Simulation summary

| Formula | Symmetry | Functional | Atomic volume [Å³ per atom] | experimental value |
|---|---|---|---|---|
| LuW₂SiS₇ | P312 | HSE06+D3 | 19.8 | - |
| NbO(PO₄) | Pna2₁ | r²SCAN | 14.5 | volume = 14.13 Å³/atom (diffraction) |
| ordered CdTe₀.₈₇₅Se₀.₁₂₅ | F4̄3m | r²SCAN+rVV10 | 33.8 | - |
| Pd2Pt4Au3 | C2/m | r²SCAN | 15.9 | - |
| Fe₈SnSe₁₈ | P2₁ | r²SCAN+rVV10 | 17.4 | - |
| Ca₃MgTe₄ | I4/mmm | r²SCAN+rVV10 | 30.6 | - |
| Zr2N2Te | P-3m1 | r²SCAN | 16.8 | - |
| HfTi₅N₆ | C2/m | r²SCAN | 9.9 | - |
| Er₅Pd₂Au | Pnma | r²SCAN | 24.3 | - |
| Pr₃IrTe₄ | Cc | r²SCAN+rVV10 | 28.7 | - |
| tetragonal SiS2 | I-42d | r²SCAN | 22.3 | volume = 21.34 Å³/atom (diffraction) |
| ZnAl2O4 spinel | Fd-3m | r²SCAN | 9.4 | volume = 9.46 Å³/atom (diffraction) |